B1 RbI was studied in PBEsol (remark: without LO-TO splitting), where its highest phonon wavenumber at q = 0 (without LO–TO splitting) equals 74 cm-1. In the lab, RbI (Fm-3m) shows a highest zone-centre phonon of 76 cm⁻¹ (film, far-infrared transmission).

TiTa2VC4 [P4/mmm] was studied in r2SCAN, where its mass density equals 10.14 g/cc, its mean distance to the closest neighbouring atom equals 2.180 Å, its unit-cell edge length a equals 4.370 Å, its cell length c equals 4.360 Å and its ⟨d⟩ from the Ti site to its 6 NNs equals 2.183 Å.

zinc-blende CdS [F-43m, No. 216] was studied in LDA (remark: doubtful: it includes the strain energy of another functional's geometry), where its relative energy vs. the wurtzite polymorph equals -0.15 meV per atom.

HgF2 [Fm-3m] (-0.8% uniaxial strain along [111]) was studied in PBEsol, where its cell volume per atom equals 14 Å^3/atom. In the lab, unstrained HgF2 (Fm-3m) shows a volume of 14.17 Å³/atom (diffraction).

cubic SiGe7 [P-43m, No. 215] was studied in PBEsol, where its calculated energy band gap equals 0.2 eV.

tetragonal AgCu2Ni [P4/mmm, No. 123] was studied in PBEsol (remark: without LO-TO splitting), where its highest phonon wavenumber at q = 0 (without LO–TO splitting) equals 246 cm-1.

beta-tin Si [I4_1/amd, No. 141] was studied in PET-OMAD-S (machine-learned potential) (remark: without LO-TO splitting), where its highest phonon wavenumber at q = 0 (without LO–TO splitting) equals 341 cm-1. When Si (diamond cubic, Fd-3m) is measured, the highest zone-centre phonon is 520 cm⁻¹ (single crystal, micro-Raman).

Within PET-OMAD-S (machine-learned potential), trigonal Mg3Sb2 is found to have a B0 of 45 GPa. Experimentally, it has a bulk modulus of 38 GPa (trigonal CaAl2Si2-type, 300 K, equation of state fit to powder XRD).